Computed values

Task: estimate the DFT-HSE06 result for Ta2Co (No. 140) ((001)-plane biaxial strain: -3%, cell clamped out of plane).
Answer: D(E) averaged from about 0.2 eV below to about 0.2 eV above EF 0.588 states/eV per atom, strain energy 53.78 meV atom⁻¹ and average in-plane stress (tensile positive) -20.16 GPa

Q: What does DFT-HSE06 give for VCo2Zn (No. 123) (strained +4.5% in shear between [110] and [001])?
A: The lowest zone-center optical phonon frequency (negative if imaginary) is 172.8 1/cm.

Task: estimate the BLYP result for NaO (No. 71).
Answer: theoretical minimum direct energy gap 1.949 eV

Task: estimate the r2SCAN+D3(BJ) result for Rb2SrOsO6 (Fm-3m).
Answer: lowest zone-center optical phonon frequency (negative if imaginary) 88.74 1/cm, average ε∞ 3.936, static refractive index n(0) averaged over directions 1.984 and linear birefringence (e-ray index minus o-ray index) 0.000

Q: What does PBEsol+U give for LiFeI4 (I-4)?
A: The highest spin moment of any atom is 3.821 μB.

Task: estimate the DFT-PBEsol result for Pb3ZnSnTe5 (No. 160) (keeping the Pb3CdSnTe5 lattice).
Answer: ⟨dNN⟩ 3.125 Å and mean bond length between the Zn site and its 6 nearest neighbours 2.969 Å

Task: estimate the vdW-DF2 result for In (I4/mmm) (-0.8% uniaxial strain along [110]).
Answer: volume per atom 34.5 A^3/atom
In the lab, unstrained In (I4/mmm) shows a volume of 26.14 Å³/atom (diffraction).

Q: What does RS-DDH give for GdGa3O6 (No. 146)?
A: The magnetic moment is 0.70 μ_B/atom.

Task: estimate the PET-MAD-S 1.6 (machine-learned potential) result for Y3Hf2ZrP6 (No. 12).
Answer: ΔHf -1.65 eV per atom

Task: estimate the AM05 result for SrRhSn (P4/nmm).
Answer: D(E) averaged from about 0.4 eV below to about 0.4 eV above EF 0.765 states/eV per atom

Task: estimate the DFT-HSE06 result for Ta2O5 (No. 12) (+1% isotropic strain within the (100) plane).
Answer: theoretical minimum direct energy gap 4.336 eV
In the lab, unstrained Ta2O5 (Amm2) shows a band gap of 4.0 eV (powder, diffuse reflectance).

Task: estimate the DFT-PBEsol result for YScGe2O7 (No. 5).
Answer: direction-averaged hole mass mh (harmonic mean) 1.882 m_0, G_Hill 39.26 GPa, modulus of elasticity (Hill average) 107.1 GPa, Poisson's ratio (Voigt–Reuss–Hill average) 0.364 and polycrystalline longitudinal sound velocity 6.360 km s⁻¹

Task: estimate the MACE-MPA-0 (machine-learned potential) result for ZnPbF6 (R-3).
Answer: volume per atom 12.5 A^3/atom

Q: What does PET-OMAD-S (machine-learned potential) give for Au2In2Sb (P-3m1) (-1.5% uniaxial strain along [11-20])?
A: The lowest zone-center optical phonon frequency (negative if imaginary) is 51.16 1/cm.

Q: What does DFT-r2SCAN give for Ba4MgTe5 (No. 166) (remark: without LO-TO splitting)?
A: The ω_max(Γ) is 199 1/cm.

Q: What does DFT-PBEsol give for CoCu5 (No. 10)?
A: The theoretical band gap Eg is 0.00 eV.

Q: What does MACE-MPA-0+D3(BJ) (machine-learned potential) give for Al8P5Sb3 (Pm) (+0.75% biaxial strain in the (010) plane) (remark: without LO-TO splitting)?
A: The ω_max(Γ) is 419 1/cm.

Q: What does DFT-r2SCAN give for Ru2AlSi (No. 225) (+0.5% uniaxial deformation along [110])?
A: The D(E) averaged from about 0.2 eV below to about 0.2 eV above EF is 0.391 states/eV per atom, the Fermi-surface average of vF is 6.652 10⁵ m/s, the strain energy is 0.335 meV atom⁻¹ and the uniaxial stress σ (positive in tension) is 1.688 GPa.

Task: estimate the DFT-r2SCAN result for Al5C3N (P63mc) (-0.5% uniaxial strain along [11-20]).
Answer: static k value 13.9

Q: What does DFT-HSE06 give for WRh3Al4 (Pmmm)?
A: The lowest zone-center optical phonon frequency (negative if imaginary) is 94.22 1/cm.

Task: estimate the DFT-HSE06 result for W2RhCo (No. 139).
Answer: theoretical band gap Eg 0.00 eV

Task: estimate the DFT-HSE06 result for LaN (No. 194) (keeping the YN lattice).
Answer: D(E) averaged from about 0.2 eV below to about 0.2 eV above EF 0.086 states/eV per atom

Task: estimate the Tersoff (force field) result for beta-cristobalite SiO2 (No. 122) (+3% isotropic strain within the (100) plane).
Answer: volume per atom 16.5 A^3/atom
Experiment gives unstrained SiO2 (P3221) a volume of 12.55 Å³/atom (diffraction).

Task: estimate the PET-MAD-S 1.6 (machine-learned potential) result for Cs5AgCl4 (I4/mmm) (+1.6% uniaxial strain along [001]).
Answer: strain energy 0.978 meV atom⁻¹ and uniaxial stress σ (positive in tension) 0.421 GPa

Task: estimate the LAK result for YScAsTe (No. 160).
Answer: ΔHf -1.41 eV per atom

Q: What does DFT-PBEsol give for RbNaZnSe2 (I-4m2) (remark: without LO-TO splitting)?
A: The ω_max(Γ) is 280 1/cm.

Task: estimate the DFT-HSE06 result for Mg3Pd2Cu (No. 123).
Answer: volume per atom 15.8 A^3/atom

Task: estimate the DFT-PBEsol result for SnMgSSe (P-4m2).
Answer: lowest zone-center optical phonon frequency (negative if imaginary) -69.76 1/cm

Q: What does DFT-PBEsol give for Zr2Ti2PbGa (I4mm)?
A: The volume per atom is 19.6 A^3/atom.

Q: What does PET-OMAD-S (machine-learned potential) give for SrCdO2 (R-3m)?
A: The volume per atom is 14.6 A^3/atom.

Task: estimate the optB86b-vdW result for Cu2HgGeSe2Te2 (Fmm2).
Answer: D(E) averaged from about 0.2 eV below to about 0.2 eV above EF 0.100 states/eV per atom

Q: What does MACE-MPA-0 (machine-learned potential) give for LaMgZn2Al2 (P-3m1)?
A: The second-order elastic constant C44 is 32.43 GPa, the Poisson's ratio (Voigt–Reuss–Hill average) is 0.254, the polycrystalline longitudinal sound velocity is 4.998 km s⁻¹, the transverse sound velocity vt of the polycrystalline aggregate is 2.872 km s⁻¹ and the θD from the mean sound velocity is 345.4 K.